Simulation summary

Within r²SCAN+rVV10, SnGeSe4 in P-42c is found to have a u_rms of Sn along c at 298 K of 0.114 Å, a root-mean-square displacement of tin perpendicular to the c axis at 298 K of 0.115 Å, a u_rms of Ge along c at 298 K of 0.112 Å, a root-mean-square displacement of germanium perpendicular to the c axis at 298 K of 0.118 Å, a u_rms of Se along c at 298 K of 0.149 Å and a root-mean-square displacement of selenium perpendicular to the c axis at 298 K of 0.129 Å.
Bi2Te3(0001) on a Si(111) substrate was studied in r²SCAN+rVV10, where its work of separation equals 0.93 J m⁻² and its interface dipole equals 0.29 eV.
Al2Ge2O7 in C2/c was studied in r²SCAN with HSE06 band edges (remark: only lower bounds), where its n-type pinning energy below the conduction band minimum equals 1.07 eV.
The 193Ir Mössbauer resonance in IrZr in P2_1/m was studied in r²SCAN, where its quadrupole splitting ΔEQ of Ir equals 1.27 mm/s, its principal EFG component Vzz at the Ir site equals 8.10 ×10²¹ V/m² and its asymmetry parameter of the electric field gradient at Ir equals 0.31.
Within r²SCAN with HSE06 band edges, a Nb(W) center in WLa6O12 in R-3 (defect formation energy minimized over growth conditions) is found to have a charge-state -1 formation energy (EF at the VB maximum) of 2.06 eV.
Within r²SCAN, Y6Pt2AsSe3 in C2/m is found to have a ΔEf of -1.8 eV atom⁻¹.
Within r²SCAN+SOC, CoY2Si2 in C2/m is found to have a magnetocrystalline anisotropy energy per unit volume of 0.24 MJ/m³ and a magnetic anisotropy ΔE of 0.14 meV per magnetic atom.
Experiment gives AgBr (Fm-3m) a band gap of 2.7 eV (rock-salt). Within GW (G₀W₀@r²SCAN), rock-salt AgBr is found to have a calculated band gap with SOC of 2.52 eV.
Within HSE06, MnCu3Li4O8 in R-3m is found to have a calculated VBM–CBM gap of 0.5 eV.
PuNp6N12 in R-3 was studied in r²SCAN, where its average QTAIM charge of Np equals 2.32 e, its average QTAIM charge of Pu equals 2.20 e and its average QTAIM charge of N equals -1.34 e.
AuSnIrSe3 in Cmcm was studied in r²SCAN, where its principal EFG component Vzz at the Au site equals -26.5 ×10²¹ V/m², its asymmetry parameter of the electric field gradient at Au equals 0.85, its magnitude of the Au quadrupole coupling constant equals 351 MHz and its highest ν_NQR(Au) equals 195 MHz.
Within r²SCAN+SOC, Co3Sc2 in Immm is found to have an orbital moment μL of Sc for spins parallel to the c axis of -0.007 μ_B.
Holes in K2SnCl6 in P21/c was studied in HSE06+SOC, where its highest power factor normalised by the relaxation time at 600 K equals 20 ×10¹⁰ W/(m K² s) and its highest power factor normalised by the relaxation time at 900 K equals 22 ×10¹⁰ W/(m K² s).
Within r²SCAN+rVV10, La6SiP4 in Cmcm is found to have an ωp of 1.80 eV, a root-mean-square Fermi velocity of 3.37 ×10⁵ m/s, a product of resistivity and mean free path of 56.3 ×10⁻¹⁶ Ω m², a ħω_p,min of 0.34 eV, a maximum Drude plasma frequency of 2.30 eV and a resistivity–mean free path product along the best axis of 33.2 ×10⁻¹⁶ Ω m².
Within r²SCAN, Au4LaAs in F-43m is found to have a principal EFG component Vzz at the Au site of -26.1 ×10²¹ V/m², an asymmetry parameter of the electric field gradient at Au of 0.00, a magnitude of the Au quadrupole coupling constant of 345 MHz and a highest ν_NQR(Au) of 173 MHz.
Measurements on PtY (Pnma) find a formation enthalpy of -208 kJ/mol (powder, direct synthesis calorimetry at 1473 K). FeB-type PtY was studied in PBE0, where its ΔEf equals -1.4 eV atom⁻¹.
The 193Ir Mössbauer resonance in PdIrCa2P2 in Pmc2_1 was studied in r²SCAN, where its quadrupole splitting ΔEQ of Ir equals 4.69 mm/s, its principal EFG component Vzz at the Ir site equals 28.5 ×10²¹ V/m² and its asymmetry parameter of the electric field gradient at Ir equals 0.65.
Holes in GeAs4Te7 in P-3m1 was studied in r²SCAN+SOC (remark: The undoped crystal's own electrons and holes change the coefficient by 10 μV/K or more up to 10¹⁸ per cm³ at 300 K, up to 10¹⁹ at 600 K and up to 10²⁰ at 900 K, and the second set's often at heavier doping and lower temperature too. Those values, of which some even have their sign reversed, hang on the gap, and on giving electrons and holes the same relaxation time. r2SCAN usually makes a gap too narrow), where its Seebeck coefficient (1e+18 cm⁻³ doping, 600 K) equals 48 μV K⁻¹.
MnMgCaO4F in C2/c was studied in r²SCAN+SOC, where its magnetocrystalline anisotropy energy per unit volume equals 0.0028 MJ/m³ and its magnetic anisotropy ΔE equals 0.0017 meV per magnetic atom.
The 197Au Mössbauer resonance in AuCuPd4 in P4/mmm was studied in r²SCAN, where its quadrupole splitting ΔEQ of Au equals 0.13 mm/s, its principal EFG component Vzz at the Au site equals 1.25 ×10²¹ V/m² and its asymmetry parameter of the electric field gradient at Au equals 0.00.
Within r²SCAN, Ba4RhSbO8 in Cmmm is found to have a hole effective mass including the polaron correction of 8.0 mₑ.
In the lab, AgInSe2 (I-42d) shows a band gap of 1.24 eV (chalcopyrite, 300 K). chalcopyrite AgInSe2 in I-42d (on the r2SCAN+rVV10 structure) was studied in G₀W₀@r²SCAN, plus r²SCAN's shift by spin-orbit coupling, where its calculated VBM–CBM gap equals 1.1 eV.
Within r²SCAN, the 197Au Mössbauer resonance in Au4Sr in C2/m is found to have a quadrupole splitting ΔEQ of Au of -1.76 mm/s, a principal EFG component Vzz at the Au site of -15.9 ×10²¹ V/m² and an asymmetry parameter of the electric field gradient at Au of 0.52.
Ba3MgRhO6 in R-3c was studied in r²SCAN shifted to the HSE06 gap, where its refractive index n (λ = 589 nm) equals 1.59.